Simulation summary

Compound  Space group  Case  Theory  Remark  Result  measured
MgZnSe2  R-3m  ε_[0001] = +2%, uniaxial  PET-OMat-S (machine-learned potential)  -  lowest ω_opt(Γ) (< 0 if imaginary) 39.07 cm^-1  -
TaMo3CN  Cm  -  r²SCAN  -  distance from carbon to the closest atom in its first coordination shell 2.106 Å; maximum first-shell C–neighbour separation r_max 2.165 Å  -
HfSSe  -  sheet  PBEsol  -  unit-cell edge length a 3.655 Å; average nearest-neighbor distance 2.574 Å; out-of-plane distance between the outermost atoms 3.019 Å  -
PbSn4Se5  I4/mmm  -  PET-OMAD-S (machine-learned potential)  -  average volume per atom 26.7 Å^3/atom  -
cubic perovskite lanthanum titanium trioxide  -  biaxial ε_∥ = -1.2%, (001) plane  r²SCAN  -  average volume per atom 12.0 Å^3/atom  unstrained LaTiO3 (Pm-3m): volume 12.05 Å³/atom (diffraction)
HfWMo2N4  P2/m  shear strain of +1.5% between the [010] and [100] directions  PBE  -  average nearest-neighbor distance 2.197 Å; distance from tungsten to the closest atom in its first coordination shell 2.189 Å; maximum first-shell W–neighbour separation r_max 2.193 Å  -
Li2Mn3NbO8  C2/m  -  rSCAN  -  maximum local spin moment 3.691 Bohr magnetons  -
CdHgO2  P4/mmm  -  PBE  -  unit-cell edge length a 3.443 Å; cell parameter along the c axis 4.850 Å; volumetric mass density 9.964 g/cc; average nearest-neighbor distance 2.425 Å; distance from cadmium to the closest atom in its first coordination shell 2.425 Å; maximum first-shell Cd–neighbour separation r_max 2.435 Å  -
SiGe7  Pmm2  -  r²SCAN  -  volumetric mass density 4.962 g/cc; average nearest-neighbor distance 2.429 Å; unit-cell edge length a 3.990 Å; b-axis lattice constant 7.978 Å; cell parameter along the c axis 5.642 Å; mean distance d_avg of the 4 nearest atoms from the Si site 2.411 Å  -
Au2BiAsO8  C2  uniaxially strained by +3% along [100], zero transverse strain  PW91  doubtful  directional harmonic mean hole mass ⟨1/m_h*⟩⁻¹ 4.642 mₑ  -
In2Al2As3P  Amm2  -  HSEsol  -  calculated band gap 1.58 eV  -
zinc-blende titanium(IV) carbide  F-43m  -  LDA (VWN)  -  CBM effective mass 0.55 mₑ  -
CoNiGeSi  P21/m  biaxial ε_∥ = -4.5%, (001) plane  SevenNet-0 (machine-learned potential)  -  strain energy 24.45 meV atom⁻¹; average in-plane stress (tensile positive) -6.574 GPa  -
LiNbS3  R3c  biaxial ε_∥ = +1.5%, (0001) plane  PBE  -  directional harmonic mean hole mass ⟨1/m_h*⟩⁻¹ 0.851 mₑ; strain energy 2.082 meV atom⁻¹; average in-plane stress (tensile positive) 1.296 GPa  -
HfZrS2Se2  Pm  -  WC  -  calculated band gap 0.36 eV  -
CrNbN2  P-6m2  -  MACE-MPA-0 (machine-learned potential)  not the ground state  elastic stiffness constant C44 69.94 GPa; ν_H 0.311; longitudinal sound velocity v_l (polycrystalline) 6.999 km/s; aggregate shear-wave velocity V_S 3.664 km/s; Θ_D (elastic) 571.0 K  -
Ag2CuBr3  P-3m1  -  PBE+D3(BJ)  doubtful: the cell is unstable against strain in DFT  K_0 50 GPa  -
In3B5N8  Imm2  -  PBE+D3(BJ)  -  average volume per atom 10.6 Å^3/atom  -
B2 nickel monoaluminide  -  biaxial ε_∥ = +0.8%, (110) plane  PBE  -  average volume per atom 12.2 Å^3/atom  unstrained NiAl (Pm-3m): volume 11.96 Å³/atom (diffraction)
K5CuSe3  P-62m  -  PBEsol  without LO-TO splitting  highest Γ-point phonon frequency 197 cm^-1  -
GaAlN2  R3m  -  PBE+D3(BJ)  doubtful: it includes the strain energy of another functional's geometry  total energy with respect to the P-4m2-ordered phase 6.813 meV atom⁻¹  -
NbNO  C2/m  -  PBEsol  -  calculated band gap 1.72 eV  NbNO (P21/c): optical gap 2.1 eV (at an unstated temperature, on a film)
fcc metallic silver  -  -  EAM (force field)  -  average volume per atom 17.1 Å^3/atom  volume 17.05 Å³/atom (293 K, diffraction)
MoPtS4  C2/m  -  r2SCAN+rVV10  -  volumetric mass density 6.174 g/cc; average nearest-neighbor distance 2.405 Å; unit-cell edge length a 12.27 Å; b-axis lattice constant 3.400 Å; cell parameter along the c axis 6.187 Å; cell angle beta (conventional cell) 119.1 °  -